| Formula | Space group | System | Functional | Enthalpy of formation [eV atom⁻¹] | observed |
|---|---|---|---|---|---|
| gallium aluminum nitride Ga₂₆AlN₂₇ | Fm3̄m, cubic | - | r2SCANh | -0.24 | - |
| ε-Hf₃N₂ | - | - | r2SCAN+rVV10 | -1.68 | - |
| Pd14AgSb | I4/mmm | - | r2SCAN meta-GGA | -0.13 | - |
| Er-Co-In compound ErCo₂In | Pmma, orthorhombic | - | r2SCAN meta-GGA | -0.31 | - |
| yttrium copper germanide Y₃Cu₄Ge₄ | Immm, orthorhombic | - | r2SCAN meta-GGA | -0.69 | - |
| Fe-Pd compound FePd₃ | I4/mmm, tetragonal | - | r2SCAN meta-GGA | -0.15 | FePd3 (Pm-3m): formation enthalpy -63.99 kJ/mol (high-temperature direct synthesis calorimetry) |
| Mg2InSbN4 | Pmn21 | - | HSE06 hybrid DFT | -0.30 | - |
| iron boride Fe₃B₂ | P4/mbm, tetragonal | - | r2SCAN meta-GGA | -0.26 | - |
| tantalum palladium telluride Ta₃Pd₃Te₁₄ | P2₁/m, monoclinic | - | r2SCAN+rVV10 | -0.37 | - |
| Ti24Ge8C17 | P-6m2 | no spin | r2SCAN meta-GGA | -0.89 | - |
| Li-Zn-Ga compound Li₃ZnGa₆ | R3̄m, rhombohedral | - | r2SCAN+rVV10 | -0.25 | - |
| Ra-Zn-Ga compound Ra₃Zn₂Ga | C2/c, monoclinic | - | r2SCAN meta-GGA | -0.19 | - |